HSE06@PBE predicts that nitrogen replacing oxygen (site 2 of 3) in In<sub>2</sub>Si<sub>2</sub>O<sub>7</sub> in C2/m (doped with 4.76% nitrogen) (remark: doubtful) has a calculated widest gap near the Fermi level of 2.453 eV.
HSE06@PBE gives MgCdZnTe3 in P3m1 a calculated widest gap near the Fermi level of 1.755 eV and a calculated gap between filled and empty levels of 1.755 eV.
r2SCAN+rVV10 predicts that arsenic replacing selenium in SbSeI in P2<sub>1</sub>/c (1 of 12 replaced) has a calculated widest gap near the Fermi level of 1.341 eV and a calculated gap between filled and empty levels of 0.000 eV. When undoped SbSeI (Pnma) is measured, the band gap is 1.7 eV (single crystal, indirect).
HSE06@PBE predicts that a neutral Hf-on-Si antisite (site 1 of 2) in HfSi3O8 in C2/m (24-atom cell) has a calculated widest gap near the Fermi level of 6.256 eV and a calculated gap between filled and empty levels of 6.256 eV.
HSE06@PBE predicts that a freestanding sheet of BiSb<sub>3</sub>Se<sub>4</sub>Te<sub>2</sub> has a calculated widest gap near the Fermi level of 1.326 eV and a calculated gap between filled and empty levels of 1.326 eV.
DFT (LDA) gives GaAlAs2 in Pmn21 a calculated widest gap near the Fermi level of 1.014 eV and a calculated gap between filled and empty levels of 1.014 eV.
DFT-PBEsol gives Sb substituting for S (site 1 of 6) in Cd5HgS6 in P3m1 (1 in 18) a calculated widest gap near the Fermi level of 0.260 eV and a calculated gap between filled and empty levels of 0.000 eV.
DFT-PBEsol gives scheelite-type CaMoO<sub>4</sub> in I4<sub>1</sub>/a a calculated widest gap near the Fermi level of 3.245 eV and a calculated gap between filled and empty levels of 3.245 eV. In experiments on CaMoO4 (I41/a), the band gap is 3.87 eV (powder, optical band gap).
HSE06@PBE gives neutral antisite sulfur on the selenium sublattice (site 2 of 2) in ordered CdS<sub>0.5</sub>Se<sub>0.5</sub> in P3m1 (cell size N<sub>atoms</sub> = 32) a calculated widest gap near the Fermi level of 1.590 eV and a calculated gap between filled and empty levels of 1.590 eV.
DFT-PBEsol gives a neutral missing zinc atom (next to 1 S and 3 Se) in ordered ZnS<sub>0.5</sub>Se<sub>0.5</sub> in P3m1 (cell size N<sub>atoms</sub> = 36) a calculated widest gap near the Fermi level of 1.534 eV and a calculated gap between filled and empty levels of 0.000 eV.
HSE06@PBE gives β-Si<sub>3</sub>N<sub>4</sub> in P6<sub>3</sub>/m a calculated widest gap near the Fermi level of 5.799 eV and a calculated gap between filled and empty levels of 5.799 eV. In experiments on Si3N4 (amorphous), the band gap is 5.0 eV (approximate value).
DFT-PBEsol predicts that Si substituting for Sb (site 2 of 2) in a sheet of GeSb2Te4 (25% Si) has a calculated widest gap near the Fermi level of 0.330 eV and a calculated gap between filled and empty levels of 0.000 eV.
DFT-PBEsol predicts that a neutral missing sodium atom in ferruccite (NaBF<sub>4</sub>) in Cmcm (cell size N<sub>atoms</sub> = 36) has a calculated widest gap near the Fermi level of 8.108 eV and a calculated gap between filled and empty levels of 0.000 eV.
DFT (LDA) gives a sheet of WSe2 a calculated widest gap near the Fermi level of 1.684 eV and a calculated gap between filled and empty levels of 1.684 eV.
HSE06@PBE predicts that a neutral missing sulfur atom (next to 3 In) in In<sub>3</sub>GaSe<sub>2</sub>S<sub>2</sub> in P3m1 (cell size N<sub>atoms</sub> = 32) has a calculated widest gap near the Fermi level of 0.925 eV and a calculated gap between filled and empty levels of 0.925 eV.
r2SCAN0 predicts that B<sub>6</sub>P in R-3m has a calculated widest gap near the Fermi level of 4.051 eV and a calculated gap between filled and empty levels of 4.051 eV. Experimentally, B6P (R-3m) has a band gap of 3.4 eV (rhombohedral, 298 K, indirect).
HSE06@PBE gives CdPtF6 in R-3 a calculated widest gap near the Fermi level of 4.120 eV and a calculated gap between filled and empty levels of 4.120 eV.
DFT-PBEsol predicts that SrTiO<sub>3</sub> in P4/mbm has a calculated widest gap near the Fermi level of 1.813 eV and a calculated gap between filled and empty levels of 1.813 eV. In experiments on SrTiO3 (Pm-3m), the band gap is 3.2 eV (powder, photoelectrochemical photocurrent spectrum).
DFT-PBE predicts that a neutral H interstitial in LaTaO4 in Cmc21 (24-atom cell) has a calculated widest gap near the Fermi level of 3.347 eV and a calculated gap between filled and empty levels of 0.000 eV.
DFT-PBE gives antimony replacing tin in TiSnO<sub>4</sub> in I-4m2 (1 of 5 replaced) a calculated widest gap near the Fermi level of 2.742 eV and a calculated gap between filled and empty levels of 0.000 eV.
r2SCAN+D3(BJ) gives a neutral missing bismuth atom (3-fold site) in BiCl in C2/m (cell size N<sub>atoms</sub> = 24) a calculated widest gap near the Fermi level of 0.779 eV and a calculated gap between filled and empty levels of 0.000 eV.
hybrid DFT (HSE06) gives Sb substituting for Se (site 2 of 3) in Mo2SSe3 in P3m1 (1 in 12) a calculated widest gap near the Fermi level of 0.628 eV and a calculated gap between filled and empty levels of 0.000 eV.
DFT-PBEsol gives a neutral missing aluminum atom (site 6 of 6) in GaAl<sub>6</sub>As<sub>5</sub>Sb<sub>2</sub> in Cm (cell size N<sub>atoms</sub> = 42) a calculated widest gap near the Fermi level of 0.455 eV and a calculated gap between filled and empty levels of 0.000 eV.
PBE0@PBE predicts that arsenic replacing sulfur (next to 1 Ca and 3 Cd) in CdHgCa<sub>2</sub>S<sub>4</sub> in P3m1 (1 of 16 replaced) has a calculated widest gap near the Fermi level of 1.641 eV, a calculated gap between filled and empty levels of 1.641 eV, a net spin moment of the cell of 1 μB and a largest spin moment on one atom of 0.274 μB.